Simulation summary

| crystal | symmetry | case | functional | remark | bulk modulus B0 [GPa] | observed |
|---|---|---|---|---|---|---|
| Mg3GaP | Pm-3m | - | PET-MAD-S 1.6 (machine-learned potential) | - | 45 | - |
| zinc-blende AlAs | F-43m | - | GGA-PBEsol | - | 72 | bulk modulus 77 GPa (zincblende) |
| Sr2ScNbO6 | Amm2 | - | MACE-MPA-0 (machine-learned potential) | - | 123 | - |
| Te2MoO9 | P-3m1 | - | PET-OMat-S (machine-learned potential) | - | 173 | - |
| CdS | F-43m | on the lattice of CdSe | PBE+D3(BJ) | - | 31 | unstrained CdS (P63mc): bulk modulus 59 GPa |
| NaCl-type LaSe | - | - | GGA-PBEsol | - | 78 | bulk modulus 74 GPa |
| cubic TiBaO3 | Pm-3m | at 4 GPa, relaxed from Imma | GGA-PBEsol | - | 198 | TiBaO3 (cubic perovskite, Pm-3m) at ambient pressure: bulk modulus 200 GPa |
| AlN | P6_3/mmc | - | GGA-PBEsol | - | 252 | AlN (P63mc): bulk modulus 201 GPa (ceramic, hot pressed, 1% porosity) |
| NbB2 | P6/mmm | constrained to the VB2 lattice | GGA-PBEsol | - | 567 | - |
| rock-salt LuS | Fm-3m | - | PBE+D3 | - | 109 | - |
| In2GaN3 | P-3m1 | - | GGA-PBE | - | 171 | - |
| TaNbS5 | Pmn21 | - | MACE-MPA-0+D3(BJ) (machine-learned potential) | doubtful: it relaxed to a cell whose proportions differ from the given one's by over 8% | 24 | - |
| SnTi2PbO6 | P4mm | - | MACE-MPA-0 (machine-learned potential) | doubtful: it relaxed to a cell whose proportions differ from the given one's by over 8% | 68 | - |
| GaSc5N6 | P-6m2 | - | r²SCAN | - | 173 | - |
| WFe2B3 | Cmcm | - | SevenNet-l3i5 (machine-learned potential) | - | 249 | - |
| Cu7Pd | Pmm2 | - | GFN1-xTB (tight binding) | - | 83 | - |
| Ru4GeSi3 | R3 | - | PET-MAD-S 1.6 (machine-learned potential) | - | 159 | - |
| B1 CdTe | - | - | PET-OMat-S (machine-learned potential) | - | 42 | bulk modulus 68.7 GPa (6-coordinate, high-pressure phase) |
| R8 Si | R-3 | - | PET-MAD-S 1.6 (machine-learned potential) | - | 81 | bulk modulus 108 GPa (Si-XII (r8), pressure derivative fixed at 5, compression) |
| Zr2SiN4 | I-42d | - | PET-OMAD-S+D3(BJ) (machine-learned potential) | - | 186 | - |
| Al | - | - | PBE+D3(BJ) | - | 88 | bulk modulus 76 GPa (fcc, 298 K, from elastic constants) |
| MgZnZr4O10 | Amm2 | - | r²SCAN | - | 157 | - |
| ordered Si0.5Ge0.5 | P3m1 | - | optB88-vdW | - | 71 | - |
| RuRhNi | I4mm | - | PET-OMat-S (machine-learned potential) | - | 241 | - |
| InBNP | P3m1 | - | GGA-PBE | - | 124 | - |
| InP | R-3m | - | GFN1-xTB (tight binding) | - | 50 | InP (F-43m): bulk modulus 72.5 GPa |
| A15 Mo3Si | Pm-3n | - | SevenNet-l3i5 (machine-learned potential) | - | 265 | - |
| wurtzite BP | - | - | DFT-LDA | - | 173 | BP (zinc blende, F-43m): bulk modulus 173 GPa (elastic measurements) |
| zinc-blende Sn0.5Ge0.5 | - | - | GGA-PBE | - | 44 | - |
| rock-salt CoO | - | - | rigid-ion Morse (force field) | not the ground state | 159 | bulk modulus 190.5 GPa (isothermal, XRD compression) |
| Cu | - | - | GGA-PBEsol | - | 166 | bulk modulus 137.8 GPa |
| wurtzite AlSb | - | - | GGA-PBEsol | - | 54 | AlSb (zincblende, F-43m): bulk modulus 58.2 GPa |